Calculated properties

Within DFT-r2SCAN, Ag2NiCoO4 (P2/m) is found to have a ΔEf of -0.90 eV/atom.
MgNiGe (Pnma) was studied in DFT-r2SCAN, where its theoretical density equals 5.76 g cm⁻³, its signed distance to the hull of all other phases (positive above) equals -29 meV/atom, its atomisation energy per atom equals 3.78 eV/atom and its total density of states (TDOS) at EF equals 0.39 per eV per atom.
Within DFT-r2SCAN, Cu2Se3S (P21) is found to have a theoretical density of 5.94 g cm⁻³, a signed distance to the hull of all other phases (positive above) of 34 meV/atom, an atomisation energy per atom of 3.18 eV/atom and a total density of states (TDOS) at EF of 0.55 per eV per atom.
Within DFT-r2SCAN, MnCo2 (P-3m1) is found to have a theoretical density of 8.08 g cm⁻³, an atomisation energy per atom of 4.27 eV/atom and a total density of states (TDOS) at EF of 0.59 per eV per atom.
ScCrO3 (scandium chromite) (R3c) was studied in DFT-PBE, where its maximum on-site magnetic moment equals 2.25 Bohr magnetons, its magnetisation μ0M equals 0.00 T and its E(lowest non-FM order) − E(FM) equals -15 meV per magnetic atom. As measured, ScCrO3 (Pnma) has an ordered moment of 2.7 μB (for Cr, 1.5 K, neutron powder diffraction).
LiNdSe2 (R-3m) was studied in r2SCAN+rVV10 (remark: 4f moments left out), where its net magnetic moment μ equals 0.00 μ_B/atom.
Within r2SCAN+rVV10, Zn3Te2I2 (Fmm2) is found to have a ΔEf of -0.51 eV/atom.
AcCl2F (P63/mmc) was studied in DFT-r2SCAN, where its high-frequency dielectric constant equals 2.97.
elpasolite Rb2KHoF6 (Fm-3m) was studied in DFT-PBEsol, where its energy to promote an f electron to empty band states (Hubbard-I limit) equals 8.2 eV.
CsLaTe2 (R-3m) was studied in DFT-r2SCAN, where its theoretical density equals 4.98 g cm⁻³, its signed distance to the hull of all other phases (positive above) equals -104 meV/atom and its atomisation energy per atom equals 4.06 eV/atom.
Within DFT-r2SCAN, Na2PrMn2As3 (I4/mmm) (remark: 4f moments left out) is found to have a maximum on-site magnetic moment of 3.98 Bohr magnetons, a magnetisation μ0M of 0.00 T, a spin polarization ratio at the Fermi energy (absolute value) of 0.0 % and an E(lowest non-FM order) − E(FM) of -459 meV per magnetic atom.
CoNiAlSi2 (P3m1) was studied in DFT-r2SCAN, where its theoretical density equals 5.44 g cm⁻³, its atomisation energy per atom equals 4.93 eV/atom and its total density of states (TDOS) at EF equals 0.24 per eV per atom.
La2Si2O7 (lanthanum pyrosilicate) (C2/m) was studied in DFT-HSE06, where its theoretical VBM–CBM gap equals 6.22 eV.
Within DFT-r2SCAN, BaFeAs2 (Imm2) is found to have a maximum on-site magnetic moment of 2.96 Bohr magnetons, a magnetisation μ0M of 0.00 T and an E(lowest non-FM order) − E(FM) of -318.4 meV per magnetic atom.
Within DFT-HSE06, K2AgRhF6 (Cc) is found to have a theoretical direct band gap of 4.51 eV.
Within DFT-r2SCAN, CaLaAu2Ge2 (P-6m2) is found to have a net magnetic moment μ of 0.00 μ_B/atom.